Q: What does r2SCAN+D3(BJ) give for SnCl4 [P2/c] (remark: doubtful)?
A: The hole conductivity effective mass (directional harmonic mean) is 1.979 mₑ.

Task: estimate the HSE06 hybrid DFT result for In2GaAlN4 [P21] (+4.5% shear strain between [100] and [010]).
Answer: computed energy gap 1.90 eV

Q: What does DFT (PBE) give for GeBiSbTe₄ [C2/m]?
A: The formation enthalpy is 0.00 eV atom⁻¹.

Task: estimate the DFT-LDA result for iron platinum [P6̄m2].
Answer: net spin moment 1.55 μ_B/atom
As measured, FePt (P4/mmm) has a net moment of 1.7 μB/atom.

Task: estimate the DFT-LDA result for Al₅BN₆ [P3m1].
Answer: average electron effective mass 0.39 mₑ

Task: estimate the rVV10 result for Ta2O5 [Cmmm].
Answer: computed Eg (direct) 2.856 eV
In experiments on Ta2O5 (Amm2), the band gap is 4.0 eV (powder, diffuse reflectance).

Q: What does CHGNet 0.3.0 (machine-learned potential) give for TaVO4 [Cmmm]?
A: The cell volume per atom is 11.5 A^3/atom.

Q: What does r2SCAN meta-GGA give for a 2D sheet of lead(II) oxide (+1.2% in-plane uniaxial strain perpendicular to the shortest lattice vector)?
A: The unit-cell edge length a is 4.707 angstrom, the lattice constant b is 5.722 angstrom, the average distance from each atom to its closest neighbor is 2.224 angstrom, the separation of the outermost nuclei along the surface normal is 2.712 angstrom, the minimum first-shell coordination distance d_min of Pb is 2.224 angstrom and the longest Pb bond length in the first coordination shell is 2.469 angstrom.

Q: What does r2SCAN meta-GGA give for low clinoenstatite magnesium metasilicate ((010) plane strained biaxially by +1.6%, remaining dimensions unchanged)?
A: The E(ε) − E(0) is 4.746 meV/atom and the average in-plane stress (tensile positive) is 4.342 GPa.

Q: What does GFN1-xTB (tight binding) give for ordered W₀.₅Mo₀.₅S₁.₇₅Se₀.₂₅ [P3m1] (remark: doubtful: it relaxed to a cell whose proportions differ from the given one's by over 8%; without LO-TO splitting)?
A: The maximum zone-center phonon frequency (no LO-TO splitting) is 444 cm-1.

Q: What does DFT (PBEsol) give for HfSn₃O₈ [Cmmm] (1.5 GPa)?
A: The average electron effective mass is 0.20 mₑ.

Task: estimate the PBE+D3 result for Bi₄O₃S₃ [C2] (remark: doubtful: it includes the strain energy of another functional's geometry).
Answer: formation enthalpy -0.75 eV atom⁻¹

Q: What does DFT (PBE) give for Pb₃ZrTi₂O₉ [P4mm] (+1.5% isotropic strain within the (001) plane)?
A: The cell volume per atom is 14.1 A^3/atom.

Q: What does SevenNet-0 (machine-learned potential) give for ordered W₀.₈₇₅Mo₀.₁₂₅ [C2/m]?
A: The cell volume per atom is 16.2 A^3/atom.

Task: estimate the DFT (PBEsol) result for anti-CdI2-type silver oxide (+3% isotropic strain within the (0001) plane).
Answer: cell volume per atom 14.0 A^3/atom
In the lab, unstrained Ag2O (Pn-3m) shows a volume of 17.98 Å³/atom (diffraction).

Q: What does WC give for TiNiCuAl [P4mm] (-1.2% isotropic strain within the (001) plane)?
A: The net spin moment is 0.11 μ_B/atom.

Task: estimate the DFT (PBEsol) result for ordered Si₀.₆₂₅Ge₀.₃₇₅ [P4̄3m].
Answer: computed energy gap 0.38 eV

Task: estimate the EAM (force field) result for Ni₂CoPd [P4/mmm] (remark: without LO-TO splitting).
Answer: maximum zone-center phonon frequency (no LO-TO splitting) 288 cm-1

Task: estimate the rigid-ion Morse (force field) result for ordered BaZr₀.₅Ti₀.₅O₃ [P4mm] (remark: doubtful).
Answer: lowest q = 0 optical phonon frequency ν_opt (minus sign if imaginary) 105.3 cm-1

Task: estimate the HSE06 hybrid DFT result for a 2D sheet of ordered WS₁.₅Se₀.₅ (in-plane εxx = εyy = +1%) (remark: doubtful).
Answer: IP 6.19 eV

Q: What does HSE06@PBE give for ordered Pb₂ZnSe₀.₅Te₂.₅ [Pm] (-0.8% isotropic strain within the (010) plane)?
A: The computed energy gap is 0.94 eV.

Task: estimate the DFT (PBE) result for Li₄SrSe₂Br₂ [P4/mmm] (under uniaxial strain of +1.5% in the [110] direction, other dimensions fixed).
Answer: average electron effective mass 0.45 mₑ

Task: estimate the HSE06@PBE result for open-framework Si (Si24) [Cmcm] (+3% biaxial strain in the (100) plane).
Answer: computed energy gap 0.96 eV
When unstrained Si (Cmcm) is measured, the band gap is 1.29 eV (powder, optical absorption edge).

Q: What does r2SCAN+rVV10 give for MoRu₂Al [Fm3̄m]?
A: The DOS within ~0.2 eV of EF is 0.905 states/eV per atom and the average electron speed at the Fermi level is 2.507 10⁵ m/s.

Task: estimate the r2SCAN meta-GGA result for NaNiNbO4 [P4322].
Answer: maximum spin magnetic moment on a single atom 1.710 Bohr magnetons

Q: What does DFT (PBE) give for LaCu₂InO₄ [C2/m]?
A: The unit-cell edge length a is 11.69 angstrom, the lattice constant b is 3.643 angstrom, the unit-cell edge length c is 6.256 angstrom, the mass density is 5.636 g/cm^3, the average distance from each atom to its closest neighbor is 1.945 angstrom and the β (conventional cell) is 100.3 deg.

Task: estimate the DFT (PBE) result for EuCd₂Sb₂ [P3̄m1] (6 GPa).
Answer: unit-cell edge length a 4.630 angstrom, unit-cell edge length c 7.252 angstrom, mass density 7.650 g/cm^3 and average distance from each atom to its closest neighbor 2.899 angstrom
Experimentally, EuCd2Sb2 (trigonal, P-3m1) at ambient pressure has a = 4.693, c = 7.707 Å (single crystal, single-crystal X-ray diffraction).

Task: estimate the DFT (PBEsol) result for FeNi₂O₄ [Fd3̄m] ((001) plane strained biaxially by +1.5%, remaining dimensions unchanged) (remark: doubtful).
Answer: DOS within ~0.4 eV of EF 0.798 states/eV per atom, E(ε) − E(0) 5.706 meV/atom and average in-plane stress (tensile positive) 6.934 GPa

Q: What does MACE-MPA-0 (machine-learned potential) give for Sc₂YAlO₆ [R3] (remark: without LO-TO splitting)?
A: The maximum zone-center phonon frequency (no LO-TO splitting) is 631 cm-1.

Q: What does PW91 give for BiFeO3 [P4mm] (remark: not the ground state)?
A: The net spin moment is 0.97 μ_B/atom.
As measured, BiFeO3 (perovskite) has a saturation moment per atom of 0.01 μB (in a saturating field, 5 K, weak ferromagnetism of canted antiferromagnet, epitaxial film, SQUID magnetometry).

Task: estimate the DFT (PBEsol) result for AgCuAl [Imm2] (1.5 GPa).
Answer: DOS within ~0.2 eV of EF 0.221 states/eV per atom and average electron speed at the Fermi level 11.04 10⁵ m/s

Task: estimate the DFT (PBE) result for ordered In₀.₅Ga₀.₅P [P3m1] ((0001) plane strained biaxially by +4.5%, remaining dimensions unchanged) (remark: doubtful: the gap is so narrow that the bands may be inverted).
Answer: hole conductivity effective mass (directional harmonic mean) 0.080 mₑ